| compound | system | theory | volume [Å³ per atom] | observed |
|---|---|---|---|---|
| antifluorite Na₂O | biaxially strained by +0.8% in the (110) plane | PBE | 15.0 | unstrained Na2O (Fm-3m): volume 14.25 Å³/atom (diffraction) |